DFT results

When YPo (Fm-3m) is calculated with HSE06 (remark: without LO-TO splitting), the highest zone-center phonon frequency is 150 cm⁻¹.

When Zr2TaC2 (C2/c) is calculated with r2SCAN+D3(BJ)-ATM, the formation energy is -0.87 eV per atom.

When Ta2Fe3Al (#123) is calculated with PBEsol, the formation energy is -0.31 eV per atom.

When U3RuRh2Sn3 (#174) (+1.5% equibiaxial strain in (0001), other strain components zero) is calculated with r2SCAN (remark: doubtful), the net magnetic moment is 0.72 μB per atom.

When NaScS2 (P63/mmc) is calculated with r2SCAN, the volume is 20.3 Å³ per atom.

We ran vdW-DF on Mg3Sc2Co2 (#12) (-2.4% [001] uniaxial strain, lateral dimensions fixed) and found that its density of states within about 0.2 eV of the Fermi level is 0.686 states/eV per atom.

We ran PET-OMat-S (machine-learned potential) on YMn2SnSi (I4mm) (+1% uniaxial strain along [110]) and found that its volume is 18.2 Å³ per atom.

When IrHgTe4 (#10) is calculated with PBEsol, the formation energy is -0.15 eV per atom.

When Hg2SO4 (#13) (under uniaxial strain of -1.6% in the [010] direction) is calculated with HSE06@PBE, the computed band gap is 3.00 eV.

When Mn2B3 (#194) is calculated with HISS, the bulk modulus is 344 GPa.

We ran MACE-MPA-0 (machine-learned potential) on Ir2RhCo4Ni (#123) and found that its formation energy is 0.05 eV per atom.

We ran B1WC on CI3F (Pnma) (at 6 GPa) and found that its computed smallest direct gap is 2.728 eV.

When SrMnPb (P4/nmm) (on the lattice of SrMnGe) is calculated with r2SCAN, the net magnetic moment is 1.19 μB per atom.

We ran rMGGAC on CaMn2O5 (#59) (under uniaxial strain of +3% in the [001] direction) and found that its largest spin moment on one atom is 2.750 μB.

We ran MEAM (force field) on A15 V3Pd (Pm-3n) (+1.5% uniaxial strain along [111]) and found that its energy relative to the unstrained cell is 1.738 meV/atom and its uniaxial stress, positive in tension is 2.607 GPa.

We ran PBEsol+DMFT on MgTi2B6 (#191) and found that its largest lasting moment of a d shell in the paramagnet is 0.000 μB, its largest instantaneous moment of a d shell is 1.550 μB and its mass enhancement of the quasiparticles is 1.078.

When Mg2AuInS4 (#121) (+3% equibiaxial strain in (001), other strain components zero) is calculated with PBEsol, the computed band gap is 0.93 eV.

We ran DSH on LuOBr (#59) and found that its computed smallest direct gap is 7.184 eV.

When cubic perovskite KTaO3 is calculated with LDA, the shear modulus (Hill average) is 137.2 GPa, the Young's modulus (Hill average) is 340.8 GPa, the elastic constant C11 is 496.0 GPa, the elastic constant C12 is 82.94 GPa and the elastic constant C44 is 103.7 GPa. In experiments on it, the shear modulus is 124 GPa, the Young's modulus is 316 GPa, the C11 is 434.4 GPa (cubic perovskite, single crystal, Brillouin scattering), the C12 is 102.7 GPa (cubic perovskite, single crystal, Brillouin scattering) and the C44 is 109 GPa (cubic, single crystal, 298 K).

When Na3TeF (Pm-3m) (+1.5% biaxial strain in the (001) plane, other dimensions held) is calculated with LMBJ, the hole mass (harmonic mean over directions) is 1.148 m_e.

We ran RPA@r2SCAN on Cs2AlH5 (#123) and found that its formation energy is -0.33 eV per atom.

We ran BEEF-vdW on Ni2RhAl5 (Imm2) and found that its volume is 13.6 Å³ per atom.

When ZrPtS4 (#10) (under uniaxial strain of -1% in the [001] direction) is calculated with HSE06+D3, the computed smallest direct gap is 1.832 eV, the energy relative to the unstrained cell is 0.650 meV/atom and the uniaxial stress, positive in tension is -0.908 GPa.

When Hf2TiPd2Ni2P4 (#6) (at a pressure of 8 GPa) is calculated with PBEsol+DMFT, the largest lasting moment of a d shell in the paramagnet is 0.089 μB, the largest instantaneous moment of a d shell is 1.602 μB and the mass enhancement of the quasiparticles is 1.111.